Computed values

Ga₄InP₅ [R3m]; DFT-PBEsol; mean electron effective mass 0.10 electron masses
ZnAg [P4/mmm], initial symmetry P4/mmm; DFT-PBEsol; volume 15.2 Å³ per atom [observed: ZnAg (Pm-3m): volume = 15.72 Å³/atom (diffraction)]
InS [C2/m]; r²SCAN+D3(BJ); computed band gap 1.49 eV [observed: InS (orthorhombic, Pnnm): band gap = 2.11 eV (single crystal, 10 K, optical absorption)]
LaLuTi2O6 [P4/mmm]; DFT-PBE; formation energy -3.03 eV per atom
MgZn5O6 [Cm], -2.4% uniaxial strain along [100]; DFT-PBE; mean electron effective mass 0.19 electron masses
half-Heusler BiPdCe; DFT-PBE; formation energy -0.83 eV per atom
TiZr₃Hf₃N₇ [I4mm]; DFT-PBE; lattice constant a 3.207 Å; lattice constant c 31.66 Å; density 9.744 g/cm³; mean distance to the nearest neighbour 2.227 Å; shortest distance from Zr to its first shell of neighbours 2.175 Å; longest distance from Zr to its first shell of neighbours 2.343 Å
anatase TiO2 [I41/amd], at 9 GPa; DFT-PBE; mean electron effective mass 0.54 electron masses [observed: TiO2 (anatase, I41/amd) at ambient pressure: electron mass = 1 m_e (smallest effective mass, slightly oxygen-deficient)]